Task: estimate the PET-MAD-S 1.6 (machine-learned potential) result for cubic Sc3CdC in Pm-3m.
Answer: bulk modulus 92 GPa

Task: estimate the PBE+D3(BJ) result for cubic LiAgSe in F-43m.
Answer: bulk modulus 54 GPa

Q: What does rev-vdW-DF2 give for hexagonal B2NP in P-6m2?
A: The bulk modulus is 93 GPa.

Task: estimate the DFT-PBEsol result for tetragonal Ba2SnZrO6 in P4/mmm.
Answer: bulk modulus 158 GPa

Task: estimate the PET-MAD-S 1.6 (machine-learned potential) result for rhombohedral Al7As2Sb5 in R3m.
Answer: bulk modulus 55 GPa

Q: What does SevenNet-0 (machine-learned potential) give for tetragonal SrCaSn2O6 in P4/mmm?
A: The bulk modulus is 143 GPa.

As measured, NbN (Fm-3m) has a bulk modulus of 319 GPa (on a polycrystal).
Q: What does MACE-MPA-0 (machine-learned potential) give for cubic niobium(III) nitride (at the lattice parameters of ZrN)?
A: The bulk modulus is 155 GPa.

Q: What does PET-OMAD-S (machine-learned potential) give for monoclinic MgPbC2N4 in C2/m?
A: The bulk modulus is 71 GPa.